Calculated properties

CoFe7B4 (space group Amm2, orthorhombic), Co_B^0 center, supercell of 36 atoms | r²SCAN | density of states within about 0.4 eV of the Fermi level 0.497 states/eV per atom | spin polarisation near the Fermi level -43.12 % | net spin moment of the cell 55.57 μB | largest spin moment on one atom 2.729 μB
WMoSiGe3 (space group Amm2), As substituting for Ge (next to 2 Ge, 3 Mo, 3 Si and 2 W), 1 in 18 | HSE12 | density of states within about 0.4 eV of the Fermi level 0.119 states/eV per atom
AlAgTe2 (space group Pmn21, orthorhombic), (0 1 0) facet, film thickness 8.8 Å | r²SCAN | ionization potential 4.99 eV
In5CoHf (space group P4/mmm, tetragonal), Cd_In center (12-fold site), 1 out of 20 | HSE06 | substitution energy -0.30 eV
Ga3MnY2 (space group P63/mmc, hexagonal), (10-10) facet, film thickness 14.3 Å | r2SCAN+rVV10 | density of states within about 0.2 eV of the Fermi level 0.486 states/eV per atom | spin polarisation near the Fermi level 3.13 % | largest spin moment on one atom 3.869 μB
Sn2Cd2As3Sb (space group C2, monoclinic), Sn_Sb^0 center, 32-atom supercell, elemental reference states | SCAN (remark: doubtful: it includes the strain energy of another functional's geometry) | formation energy 0.63 eV
Al3NiCoRh (space group P3m1, trigonal) | HSE06 (remark: doubtful) | bulk modulus 168 GPa
IrCo6 (space group P-6m2), Pd substituting for Co (site 4 of 7), 8.33% Pd | BEEF-vdW | density of states within about 0.4 eV of the Fermi level 1.061 states/eV per atom | spin polarisation near the Fermi level -37.32 % | net spin moment of the cell 18.83 μB | largest spin moment on one atom 1.767 μB
Ta5W4Cu (space group P4/mmm), (110) surface, 9.1 Å film | r2SCAN+SOC | density of states within about 0.2 eV of the Fermi level 0.826 states/eV per atom
rhombohedral Sb (space group R-3m, rhombohedral), Li_Sb center, 1 out of 32 | HSE12s | density of states within about 0.4 eV of the Fermi level 0.207 states/eV per atom
Sn3Co2RuSc3 (space group P-62m, hexagonal) | GGA-PBEsol | elastic Debye temperature 339.9 K
Sr3Cu2Ge3 (space group Cmcm), (110) surface, 7.9 Å film | GGA-PBEsol | density of states within about 0.2 eV of the Fermi level 0.810 states/eV per atom
In5Te6 (space group C2/m), neutral Te vacancy (site 2 of 2), 33-atom cell, In-rich | vdW-DF2 (remark: doubtful: it includes the strain energy of another functional's geometry) | formation energy 0.10 eV
In2Au2La (space group I4/mmm, tetragonal), (1 0 0) facet, film thickness 8.7 Å | r²SCAN | density of states within about 0.2 eV of the Fermi level 0.536 states/eV per atom
HfZrN2 (space group P-6m2), Ti substituting for Hf, 1 in 9 | r2SCAN+D3(BJ) | density of states within about 0.4 eV of the Fermi level 0.257 states/eV per atom
orthorhombic AlAgO2, B_Al center, 1 out of 8 | HSEsol | theoretical widest gap near the Fermi level 2.248 eV | theoretical gap between filled and empty levels 2.248 eV [lab value: undoped AlAgO2 (Pna21): band gap 2.95 eV (powder)]
InZn2La, (001) slab, roughly 8 angstroms thick, using the ordered phase's crystallographic axes, outermost indium atoms replaced by tin | BEEF-vdW | density of states within about 0.2 eV of the Fermi level 0.352 states/eV per atom
Ga4Sc2La (space group Immm, orthorhombic), (0 0 1) facet, film thickness 8.8 Å | r2SCAN+SOC (remark: doubtful: it includes the strain energy of another functional's geometry) | surface energy 0.98 J/m²
Zn2Ag5Mg (space group I4/mcm, tetragonal), Ag_Mg^0 center, 32-atom supercell, elemental reference states | r²SCAN (remark: doubtful) | formation energy 0.42 eV
Ba6Ag5Ga (space group C2/m), In substituting for Ag (site 3 of 3), 1 in 10 | GGA-PBEsol | substitution energy -0.47 eV
AuCsTeSe2 (space group C2/c, monoclinic), (0 0 1) facet, film thickness 10.9 Å | GGA-PBEsol | surface energy 0.13 J/m²
Ge4C, (11-20) film, about 7 Å thick ({110} on the underlying cubic axes) | LDA | density of states within about 0.2 eV of the Fermi level 0.370 states/eV per atom
Mg8Hf3ZrPb4 (space group I4/mmm) | GGA-PBEsol | bulk modulus 68 GPa
Au2RhNb2 (space group Immm, orthorhombic), Nb_Au^0 center, 35-atom supercell, elemental reference states | r²SCAN | formation energy 0.52 eV
chalcopyrite AlCuTe2, Fe_Cu center, 1 out of 8 | r²SCAN | net spin moment of the cell 3 μB | largest spin moment on one atom 2.803 μB
BiInAuNi3 (space group P3m1, trigonal) | HSE06 | density of states within about 0.4 eV of the Fermi level 0.354 states/eV per atom
Zn4YMg8 (space group I4/mmm, tetragonal), Cd_Mg center (14-fold site), 1 out of 32 | GGA-PBEsol | substitution energy -0.15 eV
LiNbO2 (space group P63/mmc), As substituting for Li, 1 in 8 | LDA | net spin moment of the cell 2 μB | largest spin moment on one atom 0.581 μB
Tl2S2Te (space group Cmc21, orthorhombic) | GGA-PBEsol | formation energy -0.20 eV per atom
β-MoSi2, substitutional vanadium impurity at the Si site, 1 out of 18 | r²SCAN (remark: doubtful: the moment doesn't fit the electron count, so bands are partly filled on this k-mesh) | net spin moment of the cell 1.148 μB | largest spin moment on one atom 1.337 μB
AgZn2GaO4 (space group I-42m), (100) surface, 4.8 Å film | GGA-PBEsol | ionization potential 6.64 eV
Sc5Y3N8 (space group Cm, monoclinic), C_N center (site 4 of 8), 1 out of 16 | vdW-DF3-opt1 (remark: doubtful: it includes the strain energy of another functional's geometry) | substitution energy 4.20 eV